## wurtzite zinc telluride, at 2 GPa
DFT (LDA) results
atomic volume: 25.8 A^3/atom
measured: ZnTe (P63mc) at ambient pressure: volume = 27.59 Å³/atom (diffraction)

## monoclinic Al3Ga2Sb2As3 (Cm, #8)
PET-OMAD-S (machine-learned potential) results
bulk modulus: 59 GPa

## trigonal YScCu2Ga2 (P-3m1, #164), at 9 GPa
HSEsol results
atomic volume: 16.2 A^3/atom

## trigonal CaMg5P4 (P-3m1, #164)
WC results
theoretical minimum direct band gap: 1.945 eV

## AlSnSbTe4 (R3m)
optPBE-vdW results
E_form: -0.25 eV/atom

## HfZr2SiC4 (P3m1), -1.5% biaxial strain in the (11-20) plane
DFT (LDA) results
atomic volume: 14.1 A^3/atom

## KLiBe2Sb2 (P-3m1)
PET-MAD-S 1.6 (machine-learned potential) results
single-crystal elastic constant C44: 20.37 GPa
Poisson's ratio (Hill): 0.198
polycrystalline longitudinal sound velocity: 4.306 km s⁻¹
aggregate shear-wave velocity V_S: 2.642 km s⁻¹
Debye temperature Θ_D from the average sound velocity: 310.9 K

## rhombohedral In2Al2P3As (R3m, #160)
HISS results
atomic volume: 23.3 A^3/atom

## rhombohedral VNbMoP3 (R3, #146)
hybrid DFT (HSE06) results
min. optical phonon freq. at Γ (imag. as negative): 211.2 cm-1

## tetragonal CdHgS2 (I-42d, #122), (100) in-plane biaxial strain of +1.5%, no out-of-plane cell relaxation
DFT (r2SCAN) results
remark: without LO-TO splitting
top zone-centre optical mode: 270 cm-1

## HfV5W2 (I4/mmm)
DFT (PBEsol) results
intrinsic resistivity at 300 K: 22.8 μΩ·cm

## monoclinic ZnPb3Sn2Te6 (C2/m, #12)
DFT (r2SCAN) results
density: 7.241 g/cm3
mean NN distance: 3.033 Å
a: 19.56 Å
length of lattice vector b: 4.525 Å
lattice parameter c: 9.065 Å
∠(a, c) of the conventional cell: 105.0 deg